First-principles data

Calculations on tetragonal ZrTi2MoGe2 (P4mm, No. 99) with r²SCAN yield a density of electronic states g(E) within roughly 0.4 eV on either side of the Fermi level of 0.632 states/eV per atom, a shear modulus (VRH average) of 69.72 GPa, a modulus of elasticity (Hill average) of 181.9 GPa, an elastic stiffness constant C11 of 213.0 GPa, an elastic stiffness constant C12 of 139.3 GPa and an elastic stiffness constant C13 of 97.88 GPa. Experimentally, bulk PbS0.5Se0.5 (alloy, Fm-3m) has a band gap of 0.33 eV (300 K). With EV93, we obtain for the (110) facet of tetragonal ordered PbS0.5Se0.5 (I4_1/amd, No. 141) (8.5 Å thick layer) a computed direct gap Eg,dir of 1.580 eV.